Calculated properties

PBE+D3(BJ) predicts that trigonal elemental selenium (No. 154) (at 3 GPa) has a lattice constant a of 3.871 Å, a lattice constant c of 5.157 Å, a density of 5.878 g/cm³, a mean distance to the nearest neighbour of 2.463 Å, a shortest distance from Se to its first shell of neighbours of 2.463 Å and a longest distance from Se to its first shell of neighbours of 2.463 Å. Measurements on Se (P3121) at ambient pressure find a = 4.35, c = 4.95 Å (286 K). Measurements on Se (α, blue, hexagonal, P3121) at ambient pressure find a density of 4.79 g/cm³ (293 K).
GGA-PBE gives BeV₂In₂ (No. 64) a largest spin moment on one atom of 0.000 μB.
GW (G₀W₀@PBE) predicts that parascandolaite (potassium magnesium trifluoride) (+1% biaxial strain in the (110) plane) has a theoretical band gap of 11.0 eV.
GGA-PBE gives beryllium selenide (No. 194) (remark: doubtful: it includes the strain energy of another functional's geometry) an energy relative to the zinc blende structure of 500.2 meV/atom.
LAK gives calcite (calcium carbonate) a mean electron effective mass of 1.62 electron masses.
r²SCAN gives vacancy-ordered double perovskite Cs2SnCl6 (Fm-3m) (+1.2% biaxial strain in the (001) plane) an energy relative to the unstrained cell of 0.508 meV/atom and a mean in-plane stress, positive in tension of 0.207 GPa.
GGA-PBE predicts that NiCu (No. 129) has a net magnetic moment of 0.2 μB per atom.
GGA-PBE gives ordered InAs₀.₅Sb₀.₅ (No. 115) a theoretical band gap of 0.0 eV. When InAs0.5Sb0.5 (alloy, zinc blende, F-43m) is measured, the band gap is 0.11 eV (film, 5 K, magneto-infrared transmission).
GGA-PBEsol predicts that ordered EuGa₀.₅Al₁.₅ (No. 166) (-0.75% biaxial strain in the (0001) plane) has a lattice constant a of 5.533 Å, a lattice constant c of 13.84 Å, a density of 6.171 g/cm³, a mean distance to the nearest neighbour of 2.932 Å, a shortest distance from Eu to its first shell of neighbours of 3.243 Å and a longest distance from Eu to its first shell of neighbours of 3.495 Å.
r²SCAN predicts that W3MoO12 (Cm) has a volume of 14 Å³ per atom.
GGA-PBE gives Cs3GaP2 (C2/c) a formation energy of -0.4 eV per atom.
PET-OMat-S (machine-learned potential) predicts that Sr₂NiTeO₆ (No. 87) (remark: not the ground state) has a volume of 13 Å³ per atom. In experiments on Sr2NiTeO6 (C2/m), the volume is 12.34 Å³/atom (diffraction).
LAK gives a free-standing 2D crystal of ordered PbS₀.₅Se₀.₅ (on the lattice of Sn2SSe) (remark: doubtful: the k-points may have missed a band edge, or a crossing of bands) a theoretical band gap of 1.0 eV.
GFN1-xTB (tight binding) gives InGa5P6 (Cm) (remark: without LO-TO splitting) a highest zone-center phonon frequency of 351 cm⁻¹.
GGA-PBE gives CuPt-type PtAg a density of states within about 0.2 eV of the Fermi level of 0.414 states/eV per atom and a mean Fermi velocity of 8.175 10⁵ m/s.
HSE06@PBE predicts that Pb₂ZrSnO₆ (No. 42) has a theoretical band gap of 3.4 eV.
DFT-LDA gives ordered Cd₀.₂₅Zn₀.₇₅Se (No. 215) (on the lattice of CdZn3S4) a hole mass (harmonic mean over directions) of 0.237 m_e.
LAK predicts that SrCaFe2O6 (P4/mmm) (remark: doubtful) has a density of states within about 0.2 eV of the Fermi level of 0.107 states/eV per atom and a spin polarisation near the Fermi level of 77.34 %.
MACE-MPA-0 (machine-learned potential) gives delafossite LaCuO2 (R-3m) a volume of 18 Å³ per atom. Experiment gives it a volume of 18.10 Å³/atom (diffraction).
r²SCAN gives MgFeO₂ (No. 166) a density of states within about 0.2 eV of the Fermi level of 0.413 states/eV per atom, a mean Fermi velocity of 2.072 10⁵ m/s, a spin polarisation near the Fermi level of -100 % and a largest spin moment on one atom of 3.633 μB.
PBE0 gives Pb2SeTe (R-3m) a theoretical band gap of 1.6 eV. In experiments on PbSe0.5Te0.5 (alloy, Fm-3m), the band gap is 0.3 eV (300 K, optical gap).
PET-OMat-S (machine-learned potential) gives Cd₂Ta₃ (No. 127) a lowest optical phonon at the zone centre (negative if imaginary) of -53.34 cm⁻¹.
GGA-PBEsol gives a sheet of CrCl3 (on the lattice of CrBr3) an ionization potential of 6.6 eV.
DFT-LDA gives HfNb₃N₄ (No. 25) a density of states within about 0.2 eV of the Fermi level of 0.354 states/eV per atom.
GGA-PBEsol predicts that TiZr2NbSi4 (Pmmm) (+1.2% biaxial strain in the (001) plane) has a volume of 16 Å³ per atom.
PBE+D3(BJ) predicts that MgZn₂O₃ (No. 36) (Cmc21 order with 44% unlike pairs) has a theoretical band gap of 1.4 eV. In the lab, MgZn2O3 (alloy, P63mc) shows a band gap of 3.99 eV (film, optical transmission).
DFT-LDA predicts that PtAgRh3 (R3m) has a density of states within about 0.2 eV of the Fermi level of 1.382 states/eV per atom.
GFN1-xTB (tight binding) predicts that Al8As7Sb (Pm) (+2.4% uniaxial strain along [010]) has an energy relative to the unstrained cell of 2.509 meV/atom and a uniaxial stress, positive in tension of 1.393 GPa.
r2SCAN+D3(BJ) gives ordered W₀.₅Mo₀.₅S₂ (No. 187) (+1% uniaxial strain along [0001]) a lowest optical phonon at the zone centre (negative if imaginary) of 27.19 cm⁻¹.
HSE06@PBE predicts that ordered Zn₀.₅Cd₀.₅Ga₂O₄ (No. 216) has a theoretical band gap of 3.6 eV.
PET-OMat-S+D3(BJ) (machine-learned potential) predicts that zinc-blende indium(III) arsenide (No. 216) (remark: without LO-TO splitting) has a highest zone-center phonon frequency of 209 cm⁻¹. In experiments on it, the highest zone-centre phonon is 215 cm⁻¹ (polycrystal, far-infrared reflectivity).
SevenNet-0 (machine-learned potential) gives ordered InP₀.₂₅As₀.₂₅Sb₀.₅ (No. 160) (+1% biaxial strain in the (0001) plane) a volume of 33 Å³ per atom.